Crystal; Symmetry; Case; Theory; Remark; Result; measured
Ag2 Cu1 Se4 Ti1; I-4; -; SevenNet-l3i5 (machine-learned potential); -; "c44 13.08 GPa; ν (Hill average) 0.406; polycrystalline longitudinal elastic wave velocity v_l 3.555 km s⁻¹; transverse sound velocity v_t of the polycrystalline aggregate 1.414 km s⁻¹; θ_D^el 162.4 K"; -
Co4 In1 Pd5; P4/mmm; -; MACE-MPA-0 (machine-learned potential); -; "c44 88.81 GPa; ν (Hill average) 0.315; polycrystalline longitudinal elastic wave velocity v_l 5.020 km s⁻¹; transverse sound velocity v_t of the polycrystalline aggregate 2.608 km s⁻¹; θ_D^el 357.2 K"; -
Ca2Pt2Pd2P3; I-4m2; -; PET-MAD-S 1.6 (machine-learned potential); -; "c44 30.04 GPa; ν (Hill average) 0.347; polycrystalline longitudinal elastic wave velocity v_l 4.602 km s⁻¹; transverse sound velocity v_t of the polycrystalline aggregate 2.228 km s⁻¹; θ_D^el 285.0 K"; -
CoCu4Ag4; I4/mmm; -; PET-OMat-S (machine-learned potential); not the ground state; "c44 55.09 GPa; ν (Hill average) 0.385; polycrystalline longitudinal elastic wave velocity v_l 3.923 km s⁻¹; transverse sound velocity v_t of the polycrystalline aggregate 1.694 km s⁻¹; θ_D^el 233.8 K"; -
Sn4 Te5 Zn1; I4; -; PET-OMAD-S (machine-learned potential); -; "c44 11.32 GPa; ν (Hill average) 0.291; polycrystalline longitudinal elastic wave velocity v_l 3.152 km s⁻¹; transverse sound velocity v_t of the polycrystalline aggregate 1.712 km s⁻¹; θ_D^el 184.3 K"; -
Cd1 Y1; Pm-3m; with the lattice vectors of ZnY; optB88-vdW; -; "c44 61.16 GPa; ν (Hill average) 0.360"; -
Rb6OSe2; P-3m1; -; MACE-MPA-0 (machine-learned potential); -; "c44 7.08 GPa; ν (Hill average) 0.242; polycrystalline longitudinal elastic wave velocity v_l 2.656 km s⁻¹; transverse sound velocity v_t of the polycrystalline aggregate 1.549 km s⁻¹; θ_D^el 157.4 K"; -
In6 Mg1 Sc1; P4/mmm; -; PET-OMat-S (machine-learned potential); -; "c44 14.94 GPa; ν (Hill average) 0.376; polycrystalline longitudinal elastic wave velocity v_l 3.201 km s⁻¹; transverse sound velocity v_t of the polycrystalline aggregate 1.426 km s⁻¹; θ_D^el 165.6 K"; -
Ag5 Al3; P3m1; -; PET-OMat-S (machine-learned potential); -; "c44 20.10 GPa; ν (Hill average) 0.379; polycrystalline longitudinal elastic wave velocity v_l 3.886 km s⁻¹; transverse sound velocity v_t of the polycrystalline aggregate 1.713 km s⁻¹; θ_D^el 222.8 K"; -
Br2 Fr3 H1; P-3m1; with the lattice vectors of Fr3HCl2; PET-MAD-S 1.6+D3(BJ) (machine-learned potential); -; "c44 12.54 GPa; ν (Hill average) 0.318; polycrystalline longitudinal elastic wave velocity v_l 1.889 km s⁻¹; transverse sound velocity v_t of the polycrystalline aggregate 0.976 km s⁻¹; θ_D^el 96.11 K"; -
Ag3 Ti2; I4/mmm; -; HSE06; -; "c44 53.17 GPa; max. atomic spin moment m_s 1.011 μ_B"; -
Ba2 C1 Mo2 O5; P4/mmm; -; MACE-MPA-0 (machine-learned potential); -; "c44 60.33 GPa; ν (Hill average) 0.304; polycrystalline longitudinal elastic wave velocity v_l 5.727 km s⁻¹; transverse sound velocity v_t of the polycrystalline aggregate 3.036 km s⁻¹; θ_D^el 415.4 K"; -
Co1 Mn2 Ru5; P3m1; -; SevenNet-l3i5 (machine-learned potential); -; "c44 60.15 GPa; ν (Hill average) 0.322; polycrystalline longitudinal elastic wave velocity v_l 5.709 km s⁻¹; transverse sound velocity v_t of the polycrystalline aggregate 2.923 km s⁻¹; θ_D^el 406.0 K"; -
Au1 Ca4 Pd2; R-3m; -; PET-OMAD-S (machine-learned potential); -; "c44 24.29 GPa; ν (Hill average) 0.317; polycrystalline longitudinal elastic wave velocity v_l 3.609 km s⁻¹; transverse sound velocity v_t of the polycrystalline aggregate 1.869 km s⁻¹; θ_D^el 214.5 K"; -
BeZn6Te7; R3; -; PET-OMAD-S (machine-learned potential); -; "c44 22.08 GPa; ν (Hill average) 0.284; polycrystalline longitudinal elastic wave velocity v_l 3.840 km s⁻¹; transverse sound velocity v_t of the polycrystalline aggregate 2.111 km s⁻¹; θ_D^el 233.3 K"; -
Pd1 Si2 V2; P4/mbm; -; SevenNet-l3i5 (machine-learned potential); -; "c44 119.4 GPa; ν (Hill average) 0.331; polycrystalline longitudinal elastic wave velocity v_l 6.580 km s⁻¹; transverse sound velocity v_t of the polycrystalline aggregate 3.311 km s⁻¹; θ_D^el 463.0 K"; -
Co2 Sb3; R-3c; -; PET-OMat-S (machine-learned potential); -; "c44 61.58 GPa; ν (Hill average) 0.307; polycrystalline longitudinal elastic wave velocity v_l 4.320 km s⁻¹; transverse sound velocity v_t of the polycrystalline aggregate 2.281 km s⁻¹; θ_D^el 282.1 K"; -
Al2 Fe1 Mn1 Pt2 Ti2; P-4m2; -; MACE-MPA-0 (machine-learned potential); -; "c44 105.1 GPa; ν (Hill average) 0.339; polycrystalline longitudinal elastic wave velocity v_l 5.048 km s⁻¹; transverse sound velocity v_t of the polycrystalline aggregate 2.489 km s⁻¹; θ_D^el 346.6 K"; -
Cd2 Ga1 Li1 Te4; I-42m; -; PET-OMAD-S (machine-learned potential); -; "c44 18.40 GPa; ν (Hill average) 0.329; polycrystalline longitudinal elastic wave velocity v_l 3.108 km s⁻¹; transverse sound velocity v_t of the polycrystalline aggregate 1.568 km s⁻¹; θ_D^el 165.2 K"; -
Co4 In2 Ni1 Ru1; R-3m; -; PET-OMat-S (machine-learned potential); -; "c44 32.09 GPa; ν (Hill average) 0.397; polycrystalline longitudinal elastic wave velocity v_l 4.712 km s⁻¹; transverse sound velocity v_t of the polycrystalline aggregate 1.945 km s⁻¹; θ_D^el 274.7 K"; -
Cd3 Hg2 Se6 Zn1; P3m1; -; MACE-MPA-0 (machine-learned potential); -; "c44 11.65 GPa; ν (Hill average) 0.351; polycrystalline longitudinal elastic wave velocity v_l 3.135 km s⁻¹; transverse sound velocity v_t of the polycrystalline aggregate 1.502 km s⁻¹; θ_D^el 162.9 K"; -
CdSe; P63/mmc; started as C2/m; LDA; -; "c44 17.51 GPa; ν (Hill average) 0.389"; CdSe (P63mc): Poisson's ratio = 0.38 (polycrystal, 295 K, from pulse-echo speeds of sound)
Cs1 F6 Lu1 Zn1; P312; with the lattice vectors of CsScZnF6; PET-MAD-S 1.6+D3(BJ) (machine-learned potential); -; "c44 15.84 GPa; ν (Hill average) 0.402; polycrystalline longitudinal elastic wave velocity v_l 3.398 km s⁻¹; transverse sound velocity v_t of the polycrystalline aggregate 1.377 km s⁻¹; θ_D^el 176.0 K"; -
C2 Ge1 Nb1; P3m1; -; SevenNet-l3i5 (machine-learned potential); -; "c44 48.59 GPa; ν (Hill average) 0.332; polycrystalline longitudinal elastic wave velocity v_l 6.744 km s⁻¹; transverse sound velocity v_t of the polycrystalline aggregate 3.382 km s⁻¹; θ_D^el 475.4 K"; -
Bi1 Cl6 Li2 Tl1; R-3; -; SevenNet-0 (machine-learned potential); -; "c44 5.49 GPa; ν (Hill average) 0.313; polycrystalline longitudinal elastic wave velocity v_l 2.685 km s⁻¹; transverse sound velocity v_t of the polycrystalline aggregate 1.400 km s⁻¹; θ_D^el 150.4 K"; -
chalcopyrite CuAlSe2; I-42d; -; SevenNet-0 (machine-learned potential); -; "c44 30.24 GPa; ν (Hill average) 0.344; polycrystalline longitudinal elastic wave velocity v_l 4.493 km s⁻¹; transverse sound velocity v_t of the polycrystalline aggregate 2.194 km s⁻¹; θ_D^el 260.9 K"; -
Y4InGaN2; P-6m2; -; MACE-MPA-0 (machine-learned potential); -; "c44 44.94 GPa; ν (Hill average) 0.253; polycrystalline longitudinal elastic wave velocity v_l 4.895 km s⁻¹; transverse sound velocity v_t of the polycrystalline aggregate 2.815 km s⁻¹; θ_D^el 340.8 K"; -
Cr1 Fe1 P2 Sr1; I-4m2; -; PET-OMat-S (machine-learned potential); -; "c44 41.40 GPa; ν (Hill average) 0.266; polycrystalline longitudinal elastic wave velocity v_l 5.051 km s⁻¹; transverse sound velocity v_t of the polycrystalline aggregate 2.852 km s⁻¹; θ_D^el 363.8 K"; -
CoAg2; I4/mmm; -; MACE-MPA-0 (machine-learned potential); -; "c44 52.81 GPa; ν (Hill average) 0.338; polycrystalline longitudinal elastic wave velocity v_l 4.064 km s⁻¹; transverse sound velocity v_t of the polycrystalline aggregate 2.010 km s⁻¹; θ_D^el 267.9 K"; -
Ag2 Cu1 Se4 Si1; I-42m; -; SevenNet-0 (machine-learned potential); -; "c44 15.25 GPa; ν (Hill average) 0.401; polycrystalline longitudinal elastic wave velocity v_l 3.510 km s⁻¹; transverse sound velocity v_t of the polycrystalline aggregate 1.428 km s⁻¹; θ_D^el 166.1 K"; -
Co1 Fe3 Nb2; P6_3/mmc; -; MACE-MPA-0 (machine-learned potential); -; "c44 34.84 GPa; ν (Hill average) 0.366; polycrystalline longitudinal elastic wave velocity v_l 5.179 km s⁻¹; transverse sound velocity v_t of the polycrystalline aggregate 2.380 km s⁻¹; θ_D^el 338.1 K"; -
Hg1 In1 P1 Se1; R3m; -; SOGGA; -; "c44 18.88 GPa; ν (Hill average) 0.337; polycrystalline longitudinal elastic wave velocity v_l 3.690 km s⁻¹; transverse sound velocity v_t of the polycrystalline aggregate 1.829 km s⁻¹; θ_D^el 204.6 K"; -